Simulation summary

PET-OMAD-S (machine-learned potential) gives a SrScCuTe3(010) slab in P21/m, #11 (film thickness 10.5 Å) a specific surface energy of 0.6 J m⁻².

r²SCAN predicts that cerium substituting for lanthanum (site 2 of 2) in CaLa2ZrO6 in R3, #146 (substitution level 1/6) has a net μ_spin per cell of 1 μ_B and a maximum atom-resolved spin moment of 0.971 μ_B.

rVV10 predicts that neutral interstitial phosphorus in In2AlP3 in Pm, #6 (24-atom cell, chemical potentials of the pure elements) (remark: doubtful: it includes the strain energy of another functional's geometry) has a ΔEf of 3.1 eV.

PET-OMat-S (machine-learned potential) predicts that K6AsBi in P-6m2, #187 has a bulk modulus K of 11 GPa.

GGA-PBEsol gives the (001) surface of Ba3SnCl2 in Immm (13.7 Å film) a mean density of states in a window of roughly ±0.2 eV centred on EF of 0.221 states/eV per atom.

HISS predicts that the (110) surface of BeGeSb2 in I-42d (10.3 Å film) has an ionisation energy of 5.2 eV.

PET-MAD-S 1.6 (machine-learned potential) predicts that TiPdSi in P-62m has a bulk modulus K of 170 GPa.

HSEsol predicts that phosphorus substituting for nitrogen (next to 4 V and 2 W) in V2W2CN3 in Fmm2, #42 (substitution level 1/9) has a mean density of states in a window of roughly ±0.4 eV centred on EF of 0.164 states/eV per atom.

WC gives Pt4Au in C2/m, #12 a cell volume per atom of 16 Å3/atom.

r2SCAN+SOC gives a neutral V-on-Ge antisite in VW4Ge2Si8 in Fmm2 (45-atom cell, from the pure elements) (remark: doubtful: it includes the strain energy of another functional's geometry) a ΔEf of 0.6 eV.

HSE gives the (001) surface of Co8Cu in I4/mmm (7.0 Å film) (remark: doubtful: it includes the strain energy of another functional's geometry) a specific surface energy of 1.6 J m⁻².

GGA-PBEsol predicts that FePtPdCu in I-4m2 has a mean density of states in a window of roughly ±0.4 eV centred on EF of 0.561 states/eV per atom, a spin polarization near EF of -41.80 % and a maximum atom-resolved spin moment of 3.189 μ_B.

GGA-PBEsol gives cadmium substituting for magnesium (site 2 of 3) in Mg7Sb in P-6m2, #187 (substitution level 1/42) a mean density of states in a window of roughly ±0.4 eV centred on EF of 0.398 states/eV per atom.

r²SCAN predicts that the (010) surface of ZnSiO3 in Pnc2 (14.4 Å film) has an electron affinity of 3.5 eV.

r2SCANh gives neutral gallium on the aluminum site (site 5 of 5) in GaAl5P2As4 in P3m1, #156 (simulation box of 48 atoms) a calculated maximum gap around the Fermi energy of 2.163 eV and a calculated E_gap (HOMO-LUMO) of 2.163 eV.

GGA-PBEsol predicts that the neutral gold vacancy (7-fold site) in Au4In2Sb in P21/m, #11 (28-atom cell, chemical potentials of the pure elements) has a ΔEf of 0.8 eV.

HSE predicts that a Mg2CdHgSe4(11-20) slab in P3m1, #156 (film thickness 6.4 Å) has a specific surface energy of 0.3 J m⁻².

r²SCAN predicts that ZnCdGe2O6 in R3, #146 has an electron effective mass m* of 0.22 mₑ.

r²SCAN predicts that a RhSbO4(110) slab in I41md, #109 (film thickness 11.6 Å) has a calculated Eg^dir of 0.771 eV.

r²SCAN gives Co16Ni2P9 in P1, #1 (far configuration) (remark: doubtful) a mean density of states in a window of roughly ±0.4 eV centred on EF of 0.540 states/eV per atom, a spin polarization near EF of -45.80 %, a net μ_spin per cell of 8.384 μ_B, a maximum atom-resolved spin moment of 1.389 μ_B and a pairwise interaction energy ΔE_int (positive = repulsive) of 0.009 eV.

r2SCAN+D3(BJ)-ATM predicts that a Nb2Te3(110) slab in P21/m, #11 (film thickness 9.5 Å) has an ionisation energy of 3.9 eV.

HSE predicts that a Cu2ZnGeS2Se2(010) slab in Pmn21, #31 (film thickness 13.2 Å) has a calculated Eg^dir of 1.784 eV. Experiment gives Cu2ZnGeS2Se2 (alloy, I-4) a band gap of 1.69 eV (film, external quantum efficiency edge).

PET-OMat-S (machine-learned potential) predicts that CaMgCu in P4/nmm, #129 has a ΔEf of -0.1 eV atom⁻¹.

DFT-LDA gives the (11-20) surface of CaHfO3 in R-3 (8.3 Å film) an electron affinity of 2.7 eV.

HSE predicts that a BaPd2Ga(11-20) slab in R-3m, #166 (film thickness 8.8 Å) has a WF of 3.0 eV.

MS-B86bl predicts that a SrPtSb(11-20) slab in P-6m2, #187 (film thickness 6.8 Å) has a WF of 3.6 eV.

DFT-LDA predicts that the neutral scandium vacancy (next to 2 S and 4 Se) in Sc5Se4S in I4/m, #87 (simulation box of 30 atoms) (remark: doubtful: the average over energy may be far from the value at the Fermi level itself, and can even change the other way) has a mean density of states in a window of roughly ±0.4 eV centred on EF of 0.534 states/eV per atom.

SevenNet-l3i5 (machine-learned potential) predicts that Ti2Ni in Fd-3m has a ΔEf of -0.3 eV atom⁻¹. As measured, it has a formation enthalpy of -83.68 kJ/mol (298 K).

r²SCAN gives YTa2N4 in Cmcm, #63 a cell parameter a of 3.114 Å, a b-axis length of 10.17 Å and a unit-cell parameter c of 10.32 Å.

mBEEF predicts that a neutral Pd vacancy in MgPd2Cu in P4/mmm (32-atom cell) has a mean density of states in a window of roughly ±0.4 eV centred on EF of 0.267 states/eV per atom.

r²SCAN predicts that an YZrZn2(110) slab in Fm-3m, #225 (film thickness 7.2 Å) has a WF of 3.7 eV.

HISS predicts that neutral tantalum on the niobium site in TaNb4Si3 in C2/c, #15 (simulation box of 32 atoms) has a mean density of states in a window of roughly ±0.4 eV centred on EF of 0.394 states/eV per atom.